{"compound": "(1 1 0) TaZrC2 surface", "space_group": "P4/mmm, #123", "system": "film thickness 9.2 Å", "method": "DFT-PBEsol", "work function [eV]": 3.56}
{"compound": "HfZrSi2", "space_group": "P21/m", "system": "(010) surface, 5.7 Å film", "method": "PW91", "work function [eV]": 3.55}
{"compound": "PtGa", "space_group": "P213", "system": "(110) surface, 10.4 Å film", "method": "DFT-PBEsol", "work function [eV]": 4.76}
{"compound": "(1 1 0) B2 TiCo surface", "space_group": "Pm-3m, #221", "system": "film thickness 12.7 Å", "method": "DFT-r2SCAN", "remark": "doubtful", "work function [eV]": 4.16}
{"compound": "(1 0 0) PbPd2Lu2 surface", "space_group": "P4/mbm, #127", "system": "film thickness 3.8 Å", "method": "DFT-r2SCAN", "work function [eV]": 3.71}
{"compound": "RuRh", "space_group": "C2", "system": "(100) surface, 9.1 Å film", "method": "DFT-PBEsol", "work function [eV]": 4.86}
{"compound": "Au3In2Bi", "space_group": "C2/m", "system": "(010) surface, 10.8 Å film", "method": "PBEsol+D3(BJ)", "work function [eV]": 4.19}
{"compound": "TiNbRu2", "space_group": "P4/mmm", "system": "(110) surface, 6.5 Å film", "method": "DFT-PBE", "work function [eV]": 4.62}
{"compound": "AuPd", "system": "(11-20)-oriented slab, ~8 Å thick, outermost Au replaced by Zn", "method": "DFT-PBE", "work function [eV]": 4.24}
{"compound": "(10-10) ZnAu surface", "space_group": "P63/mmc, #194", "system": "film thickness 10.2 Å", "method": "rev-vdW-DF2", "work function [eV]": 4.47}
{"compound": "FeCo", "system": "(010)-oriented slab, parent-cubic {110} orientation, thickness of about 8 Å, with replacement of the outermost iron by manganese", "method": "optB86b-vdW", "work function [eV]": 5.01}
{"compound": "AgInCuSn", "space_group": "Pmn21", "system": "(100) surface, 6.2 Å film", "method": "DFT-PBEsol", "work function [eV]": 4.22}
{"compound": "LiAg2Ga", "space_group": "Fm-3m", "system": "(110) surface, 4.4 Å film", "method": "DFT-PBE", "work function [eV]": 3.56}
{"compound": "ZrSnS2TeSe", "system": "sheet", "method": "HSE03", "remark": "doubtful: the step to a band edge, which was taken from another method's bands, may not hold here", "work function [eV]": 5.20}
{"compound": "YB2", "system": "(11-20)-oriented slab, ~12 Å thick, outermost Y replaced by Lu", "method": "DFT-PBEsol", "work function [eV]": 3.36}
{"compound": "PtPdSi2", "space_group": "Pmn21", "system": "(100) surface, 7.1 Å film", "method": "WC", "work function [eV]": 4.84}
{"compound": "(0 0 1) Li surface", "space_group": "Fm-3m, #225", "system": "film thickness 4.3 Å", "method": "DFT (LDA)", "work function [eV]": 2.79, "experiment": "Li (Im-3m): work function 2.93 eV"}
{"compound": "In6Al", "space_group": "C2/m", "system": "(100) surface, 11.7 Å film", "method": "DFT-r2SCAN", "work function [eV]": 3.99}
{"compound": "Pb", "system": "(001)-oriented slab, ~7 Å thick, outermost Pb replaced by Sb", "method": "DFT-PBE", "work function [eV]": 4.79}
{"compound": "(0 1 0) TiHfSi4 surface", "space_group": "Amm2, #38", "system": "film thickness 3.6 Å", "method": "DFT-PBE", "work function [eV]": 4.54}
{"compound": "TaB", "system": "(001)-oriented slab, ~8 Å thick, outermost Ta replaced by W", "method": "DFT-PBEsol", "work function [eV]": 4.26}
{"compound": "(1 0 1) Al3Cu2 surface", "space_group": "I4/mmm, #139", "system": "film thickness 10.9 Å", "method": "DFT-r2SCAN", "work function [eV]": 4.30}
{"compound": "(11-20) h-WO3 surface", "space_group": "P6/mmm, #191", "system": "film thickness 5.0 Å", "method": "DFT-PBEsol", "work function [eV]": 5.71, "experiment": "WO3 (P21/c): work function 5.7 eV"}
{"compound": "CoIrSi2", "system": "(001)-oriented slab, ~9 Å thick, outermost Ir replaced by Pd", "method": "DFT-PBE", "work function [eV]": 4.59}